How well do first-principles methods describe UCu5 (F-43m)?

### Band gap
| source | value | notes |
|---|---|---|
| measured | 0 eV | a metal, no gap |
| DFT-HSE06 | 0.00 eV | calculated |
| r²SCAN-L | 0.00 eV | calculated |
| LDA+SOC | 0.00 eV | calculated |
| DFT-PBE | 0.00 eV | calculated |
| DFT-r2SCAN | 0.00 eV | calculated |
| r²SCAN+SOC | 0.00 eV | calculated |
| DFT-PBEsol | 0.00 eV | calculated |

### Density
| source | value | notes |
|---|---|---|
| measured | 10.6 g/cm³ | - |
| measured | 10.61 g/cm³ | face-centered cubic |
| DFT-PBE | 10.52 g/cm³ | calculated |
| DFT-r2SCAN | 10.68 g/cm³ | calculated |

### Lattice constant a
| source | value | notes |
|---|---|---|
| measured | 7.03 Å | C15b |
| measured | 7.04 Å | - |
| measured | 7.033 Å | AuBe5 type |
| DFT-r2SCAN | 6.955 Å | calculated |
| DFT-PBEsol | 6.909 Å | calculated |